DFT results

At the PBEsol level, Sn (Fm-3m) (-1.2% uniaxial strain along [111]) (remark: doubtful: the k-mesh, or the interpolation on it, may be too coarse) shows a volume of 26.7 Å3/atom. In experiments on unstrained Sn (I41/amd), the volume is 27.05 Å³/atom (diffraction). According to PW91, tetragonal BaTiO3 (P4mm) has a volume of 13.3 Å3/atom. In the lab, BaTiO3 (P4mm) shows a volume of 12.86 Å³/atom (diffraction). According to MACE-MPA-0 (machine-learned potential), Na6PbO5 (I4mm) has a volume of 14.3 Å3/atom. Experiment gives it a volume of 13.72 Å³/atom (diffraction). According to PBEsol, Bi4TeSe3 (R-3m) (+1% (0001) biaxial strain) has a volume of 28.3 Å3/atom. At the vdW-DF-C09 level, rock-salt thallium chloride (Fm-3m) shows a volume of 31.9 Å3/atom. In the lab, TlCl (Pm-3m) shows a volume of 29.68 Å³/atom (diffraction). At the PET-OMat-S (machine-learned potential) level, Al3P2As (C222) (+2.4% (001) biaxial strain) shows a volume of 22.2 Å3/atom. According to MACE-MPA-0 (machine-learned potential), MnFe2NiGe2 (P3m1) has a volume of 12.3 Å3/atom. At the PBEsol level, In3NP2 (P3m1) shows a volume of 21.9 Å3/atom. According to PBEsol, FeCuSi2 (Pmn21) (at 6 GPa) has a volume of 11.6 Å3/atom. According to rev-vdW-DF2, Pb2InVO6 (Pmm2) (-1% (001) biaxial strain) has a volume of 14.6 Å3/atom. According to RPBE, lutetium monosulfide (LuS) (F-43m) has a volume of 27.0 Å3/atom. Measurements on LuS (Fm-3m) find a volume of 19.12 Å³/atom (diffraction). At the PBE+D3(BJ) level, selenium (Se) (Pm-3m) shows a volume of 21.8 Å3/atom. When Se (P21/c) is measured, the volume is 29.25 Å³/atom (150 K, diffraction). At the MACE-MPA-0 (machine-learned potential) level, GeSi5N8 (Pm) shows a volume of 10.9 Å3/atom. According to PBE, Rb2K2PCl (R-3m) has a volume of 42.8 Å3/atom. At the PBE level, TaRhCo2 (P4/mmm) (-0.75% (100) biaxial strain) shows a volume of 12.9 Å3/atom. At the r2SCAN level, SiGe5N8 (Pm) (-1.5% (001) biaxial strain) shows a volume of 11.8 Å3/atom.